Z phase (CrTaN), +1.5% biaxial strain parallel to (001) / LDA / theoretical energy band gap: 0.00 eV
cubic PtNiHf6 (Pm-3, No. 200) / GGA-PBEsol / theoretical energy band gap: 0.00 eV
GeSi3 (P2/m), -1.5% biaxial strain in the (010) plane / HISS / theoretical energy band gap: 0.85 eV
tetragonal Pd2Mo (I4/mmm, No. 139), cell parameters taken from TaPd2 / optB86b-vdW / theoretical energy band gap: 0.00 eV
cubic ZnPdAs (F-43m, No. 216) / mBEEF / theoretical energy band gap: 0.00 eV
HfPtSi (F-43m) / r²SCANh / theoretical energy band gap: 1.88 eV
cubic AlGaNi (F-43m, No. 216) / HSE06 / theoretical energy band gap: 0.00 eV
trigonal AlRu2Si2 (P-3m1, No. 164), cell parameters taken from Co2AlSi2 / HSE06 / theoretical energy band gap: 0.00 eV
BaSrSnGe (Amm2) / HSE12s / theoretical energy band gap: 0.00 eV
ZnRhF6 (R-3), +1.6% biaxial strain in the (0001) plane / r²SCAN+rVV10 / theoretical energy band gap: 0.35 eV
trigonal SnPtTe3S (P3m1, No. 156) / GGA-PBEsol / theoretical energy band gap: 0.00 eV
Pb4S2SeTe (R3m) / HSE06 / theoretical energy band gap: 0.76 eV
orthorhombic Bi2CaBaO4I2 (Amm2, No. 38) / DD-r²SCANH / theoretical energy band gap: 4.67 eV
InAl4SbAs4 (Imm2) / HSE06 / theoretical energy band gap: 1.62 eV
HfNb2Mo3 (P4/mmm) / HSE06 / theoretical energy band gap: 0.00 eV
tetragonal VTaLa2O8 (I-4m2, No. 119) / GGA-PBEsol / theoretical energy band gap: 3.49 eV
rhombohedral AgLi3Cl4 (R3m, No. 160), -1% biaxial strain parallel to (0001) / GW (G₀W₀@HSE06) / theoretical energy band gap: 5.54 eV
orthorhombic titanium disulphide (TiS2) (Pca21, No. 29) / AM05 / theoretical energy band gap: 0.22 eV [measured: TiS2 (1T, P-3m1): band gap = 0.17 eV]
trigonal SnAgCsCl6 (P312, No. 149), [11-20], [1-100] shear strain component = +2.25% / SOGGA11 / theoretical energy band gap: 1.94 eV
Cd4Hg2SSe5 (P3m1) / PBE0+SOC / theoretical energy band gap: 1.25 eV
orthorhombic Al2AuPt2Zr3Mg (Amm2, No. 38) / GGA-PBEsol / theoretical energy band gap: 0.00 eV
orthorhombic carbon dioxide (CO2) (Pnma, No. 62), at 2 GPa / M06-2X / theoretical energy band gap: 11.17 eV
cubic IrRh3 (Pm-3m, No. 221), +3% strain along [001], no Poisson relaxation / HSE06 / theoretical energy band gap: 0.00 eV
Ti2O3 (C2/m) / r²SCAN / theoretical energy band gap: 0.00 eV [measured: Ti2O3 (corundum): band gap = 0.1 eV (approximate, low-temperature semiconducting phase)]
orthorhombic RuTa3 (Immm, No. 71) / HISS / theoretical energy band gap: 0.00 eV
Zr2CuAs4 (P-4m2), +1.5% biaxial strain in the (001) plane, other dimensions held / HISS / theoretical energy band gap: 0.00 eV
tetragonal Ga4NAs2Sb (I-4, No. 82) / HSE06 / theoretical energy band gap: 0.40 eV
rhombohedral ZnCdSe2 (R3m, No. 160), +1% biaxial strain parallel to (0001) / HSE06 / theoretical energy band gap: 1.69 eV [measured: unstrained ZnCdSe2 (alloy, F-43m): band gap = 2.1 eV (experimental value quoted from Adachi's 2009 compilation)]
anatase-type zirconium(IV) oxide (I41/amd, No. 141) / CAM-B3LYP / theoretical energy band gap: 8.78 eV [measured: ZrO2 (phase not stated): band gap = 5.8 eV]
RbCdTlCl6 (P312), on the lattice of CsCdTlCl6 / DSH / theoretical energy band gap: 5.83 eV
Cd3S2Se (Immm) / HSE06 (remark: doubtful) / theoretical energy band gap: 0.84 eV
orthorhombic Mg2Ca2SiGe (Pmc21, No. 26) / HSE06 / theoretical energy band gap: 0.26 eV